Ti3WS3Se5 (Pm, monoclinic) was studied in GGA-PBEsol, where its computed band gap equals 0.00 eV.

Within GW (G0W0 from PBEsol), In3GaSe3S (P3m1) (+2.4% biaxial strain in the (0001) plane) is found to have a computed band gap of 0.28 eV.

Within GGA-PBEsol, ordered Sc0.25Ga0.25Al0.5N (Pm, monoclinic) (+1.5% equibiaxial strain in (010)) is found to have an electron effective mass of 0.31 m_e.

Within LDA, ReSnS2Se2 (P3m1, trigonal) (+1.5% equibiaxial strain in (0001)) is found to have a density of states within about 0.2 eV of the Fermi level of 0.427 states/eV per atom.

Within mBJ, ordered Sn0.5Ge0.25Si0.25O2 (Cmm2, orthorhombic) is found to have a hole mass (harmonic mean over directions) of 1.947 m_e.

copper calcium aluminum arsenide (CuCaAlAs2) (Pmmm, orthorhombic) was studied in PBE+D4, where its volume equals 24.9 Å³/atom.

tantalum telluride (TaTe2) (Pnma, orthorhombic) was studied in r²SCAN (remark: doubtful: it includes the strain energy of another functional's geometry), where its formation energy equals -0.39 eV/atom.

Within PET-OMat-S (machine-learned potential), ordered Ga0.625Al0.375N (P3m1, trigonal) is found to have a formation energy of -0.87 eV/atom.

ordered Mg0.75Cd0.25O (Pm-3m, cubic) (-2% equibiaxial strain in (001)) was studied in HSE06@PBE, where its computed smallest direct gap equals 4.921 eV.

hcp Ni (P6_3/mmc, hexagonal) was studied in WC (remark: doubtful), where its mean Fermi velocity equals 1.983 10⁵ m/s.

rock-salt ZnTe (Fm-3m, cubic) was studied in AM05, where its volume equals 22.4 Å³/atom. Experimentally, ZnTe (F-43m) has a volume of 28.22 Å³/atom (diffraction).

Within PBE+U, Cs2Ag3CrO4 (Ibam) is found to have a computed gap between filled and empty bands at the mesh's k-points, which can be wider than the band gap (0 if under 0.1 eV) of 0.00 eV.

Within LDA, titanium niobium aluminum carbide (Ti3NbAl2C2) (P-3m1, trigonal) (P-3m1 site ordering, fraction of unlike pairs = 17%) is found to have a density of 4.853 g/cm³, a mean distance to the nearest neighbour of 2.276 Å, a lattice constant a of 3.021 Å and a lattice constant c of 27.22 Å.

HfTi2Si3 (Cmmm) (at 8 GPa) was studied in PET-OMat-S (machine-learned potential), where its volume equals 14.8 Å³/atom.

Within GGA-PBEsol, Ga3NPAs (P3m1, trigonal) is found to have a formation energy of -0.18 eV/atom.

Within MACE-MPA-0 (machine-learned potential), ordered HgSe0.2Te0.8 (R3m, rhombohedral) (remark: without LO-TO splitting) is found to have a highest zone-center phonon of 147 cm-1.

Sr2CoGeSi2 (Fmmm) was studied in GGA-PBE, where its formation energy equals -0.42 eV/atom.

Within PBE+D3(BJ), ordered In0.75Ga0.25S (P3m1, trigonal) is found to have a volume of 25.0 Å³/atom.

Within r²SCAN, ordered In0.5GaAl0.5O3 (R3, rhombohedral) is found to have a computed band gap of 3.44 eV.

Within PET-OMAD-S (machine-learned potential), molybdenum nitride (MoN) (P6_3/mmc, hexagonal) (pressure: 8 GPa) is found to have a volume of 9.6 Å³/atom. In the lab, MoN (P63mc) at ambient pressure shows a volume of 10.01 Å³/atom (diffraction).

intermetallic TaAg3 (Pm-3m, cubic) was studied in MS2, where its density of states within about 0.2 eV of the Fermi level equals 1.738 states/eV per atom and its mean Fermi velocity equals 2.220 10⁵ m/s.

Within LDA, a two-dimensional crystal of ordered GaTe0.5Se0.25S0.25 (remark: doubtful: it includes the strain energy of another functional's geometry) is found to have a formation energy of -0.39 eV/atom.

Within PET-OMat-S (machine-learned potential), C15 LaNi2 (Fd-3m) (+0.5% biaxial strain in the (110) plane) is found to have a volume of 16.6 Å³/atom. Experimentally, unstrained LaNi2 (Fd-3m) has a volume of 16.80 Å³/atom (diffraction).

Within PBE+D3(BJ), W4S7Se (Pm) (-1% uniaxial strain along [010]) is found to have a lattice constant a of 5.495 Å, a lattice constant b of 3.136 Å, a lattice constant c of 12.24 Å, a density of 8.174 g/cm³, a mean distance to the nearest neighbour of 2.413 Å and a shortest distance from Se to its first shell of neighbours of 2.522 Å.

Within GLLB-SC, cadmium sulfide (CdS) (P6_3mc, hexagonal) (+0.5% equibiaxial strain in (10-10)) is found to have a computed smallest direct gap of 2.224 eV. Measurements on unstrained CdS (sphalerite, F-43m) find a band gap of 2.42 eV (298 K).

Within MACE-MPA-0 (machine-learned potential), a two-dimensional crystal of SnVSe3S (in-plane εxx = εyy = -0.8%) is found to have an energy relative to the unstrained cell of 0.964 meV/atom and a mean in-plane stress, positive in tension of -0.499 N/m.

magnesium tin antimonide (MgSnSb2) (R3m, rhombohedral) was studied in LDA, where its volume equals 33.4 Å³/atom.

Within HSEsol, ordered SnS0.75Se1.25 (Cm, monoclinic) (-1% equibiaxial strain in (100)) is found to have a computed band gap of 1.19 eV.

CoAg2Al (P3m1) (spins ferromagnetic) was studied in r²SCAN (remark: doubtful: it includes the strain energy of another functional's geometry), where its formation energy equals 0.07 eV/atom.

Within GGA-PBEsol, Pt2CdSe3 (P-3m1) is found to have a density of states within about 0.4 eV of the Fermi level of 0.162 states/eV per atom.

ordered CdSe0.5Te0.5 (P3m1, trigonal) (+2.25% equibiaxial strain in (0001)) was studied in GGA-PBE, where its computed smallest direct gap equals 0.239 eV.

B32 ZnLi was studied in GGA-PBEsol (remark: doubtful), where its volume equals 13.9 Å³/atom. When it is measured, the volume is 15.14 Å³/atom (diffraction).